Computed values

Within SCAN, YLuO3 [P3m1] (-3% biaxial strain in the (0001) plane, other dimensions held) is found to have a hole mass (harmonic mean over directions) of 0.950 m_e.
Measurements on Ba2MoNiO6 (Fm-3m) at ambient pressure find a volume of 13.03 Å³/atom (diffraction). Within DFT-PBE, double perovskite Ba2MoNiO6 (at 4.5 GPa) is found to have a volume of 13 Å³ per atom.
Within r2SCAN+SOC, In2AlSb3 [P-3m1] is found to have a density of states within about 0.2 eV of the Fermi level of 0.545 states/eV per atom, a shear modulus (Hill average) of 17.72 GPa, a Young's modulus (Hill average) of 48.18 GPa, an elastic constant C11 of 79.39 GPa, an elastic constant C12 of 42.79 GPa and an elastic constant C13 of 50.21 GPa.
HfSiC2 [P63mc] was studied in PET-MAD-S 1.6 (machine-learned potential), where its elastic constant C44 equals 42.30 GPa, its Poisson's ratio (Hill average) equals 0.308, its longitudinal speed of sound in a polycrystal equals 5.918 km/s, its transverse speed of sound in a polycrystal equals 3.117 km/s and its elastic Debye temperature equals 440.0 K.
ordered Hf0.5Ti0.5NbN2 [Pmm2, No. 25] was studied in MACE-MPA-0 (machine-learned potential), where its volume equals 11 Å³ per atom.
Within r2SCAN+rVV10, BiNbO6Pb2 [Amm2, No. 38] is found to have a formation energy of -1.8 eV per atom.
In the lab, unstrained ZnSe0.5Te0.5 (alloy, F-43m) shows a band gap of 2.12 eV. Within revPBE, Zn2SeTe [P3m1] (-0.75% biaxial strain in the (11-20) plane) is found to have a calculated band gap of 0.5 eV.
Within MACE-MPA-0+D3(BJ) (machine-learned potential), ordered Mg0.5Zn0.5O [Pmma, No. 51] (+2% biaxial strain in the (100) plane) is found to have a volume of 12 Å³ per atom.
Within DFT-PBEsol, ordered In0.2Ga0.8P0.4Sb0.6 [R3m, No. 160] (+0.75% biaxial strain in the (0001) plane) is found to have a density of states within about 0.2 eV of the Fermi level of 0.034 states/eV per atom, an energy relative to the unstrained cell of 1.056 meV/atom and a mean in-plane stress, positive in tension of 0.942 GPa.
Within HSE06@PBE, In2Al5BN8 [P3m1] is found to have a calculated band gap of 2.1 eV.
ordered Ge0.5Si0.5S2 [I-4, No. 82] (+1.2% uniaxial strain along [110]) was studied in DFT-PBE, where its lattice constant c equals 8.837 Å, its density equals 2.584 g/cm³, its mean distance to the nearest neighbour equals 2.167 Å, its shortest distance from S to its first shell of neighbours equals 2.148 Å, its longest distance from S to its first shell of neighbours equals 2.261 Å and its mean transverse strain equals -0.261 %.
Au2BaO4Pb [C2/m, No. 12] (-1.5% biaxial strain in the (001) plane) was studied in DFT-PBE, where its volume equals 20 Å³ per atom.